Simulation summary

| Crystal | Space group | lab value | Functional | Remark | Mean atomic volume [Å^3/atom] |
|---|---|---|---|---|---|
| CaCu5-type Ni₅Y | - | volume 13.58 Å³/atom (diffraction) | PET-OMat-S (machine-learned potential) | - | 13 |
| Sn₃La₅Cl | P6₃/mcm, no. 193 | volume 30.57 Å³/atom (diffraction) | r2SCAN | - | 31 |
| Au₅Sr | P6/mmm, no. 191 | volume 21.10 Å³/atom (diffraction) | r2SCAN | doubtful: the k-mesh, or the interpolation on it, may be too coarse | 21 |
| WSSe | Cm | - | LDA | - | 19 |
| SnGeSb₂Te₅ | Cm, no. 8 | - | PBE | - | 33 |
| NbW2Si6 | Fmmm | - | PBEsol | - | 14 |
| ordered ZrSi₁.₂₅Ge₀.₇₅ | Cm, no. 8 | - | MACE-MPA-0 (machine-learned potential) | - | 17 |
| cobalt monogermanide (CoGe) | Pm3̄m, no. 221 | - | MACE-MPA-0 (machine-learned potential) | - | 12 |
| InFe₃C | Pm3̄m, no. 221 | - | PBEsol | - | 11 |
| LiInO | P4/mmm, no. 123 | - | MACE-MPA-0 (machine-learned potential) | - | 14 |
| GeSnSiN4 | I212121 | - | SevenNet-l3i5 (machine-learned potential) | - | 12 |
| Al2Cu | C2/m | Al2Cu (I4/mcm): volume 14.96 Å³/atom (diffraction) | PET-MAD-S 1.6 (machine-learned potential) | - | 14 |